Simulation summary

SnRbTe<sub>2</sub>F [#11] by PBEsol -> average volume per atom 30.1 A^3/atom
Ba2CoIn [R3m] by r2SCAN -> average volume per atom 40.2 A^3/atom
Hg6S5Se [R3m] by PBEsol -> average volume per atom 25.9 A^3/atom
VF<sub>5</sub> [#9], at 2 gigapascals by LDA -> average volume per atom 11.3 A^3/atom; vs experiment: VF5 (Pnma) at ambient pressure: volume = 14.16 Å³/atom (diffraction)
Zn3HgS3Se [Pm] by Stillinger-Weber (force field) -> average volume per atom 21.9 A^3/atom
Li<sub>3</sub>RuLa<sub>2</sub> [#166] by PBEsol -> average volume per atom 20.4 A^3/atom
Al<sub>4</sub>FeMn<sub>3</sub> [#123], (110) biaxial strain, ε = +1.5% by SevenNet-0 (machine-learned potential) -> average volume per atom 12.7 A^3/atom
Au<sub>2</sub>MgCaBa [#119] by r2SCAN -> average volume per atom 28.1 A^3/atom
NbW [Cmmm] by PBEsol -> average volume per atom 16.4 A^3/atom
BiSbSe<sub>3</sub> [#31] by r2SCAN+D4 -> average volume per atom 28.5 A^3/atom
CdMgPd<sub>4</sub>Pt<sub>4</sub> [#12] by PBEsol (remark: doubtful: it relaxed to a cell whose proportions differ from the given one's by over 8%) -> average volume per atom 15.2 A^3/atom
AlSb<sub>3</sub>S<sub>2</sub>Se<sub>4</sub> [#8] by PBEsol -> average volume per atom 35.2 A^3/atom
Y2RuNi [P4/mmm] by r2SCAN -> average volume per atom 19.4 A^3/atom
GaAl<sub>4</sub>Pt [#123] by PBEsol -> average volume per atom 17.6 A^3/atom
CuO [#131] by LDA -> average volume per atom 10.3 A^3/atom; vs experiment: CuO (C2/c): volume = 10.13 Å³/atom (diffraction)
La<sub>2</sub>PAs [#166] by rMS-RPBEl -> average volume per atom 28.8 A^3/atom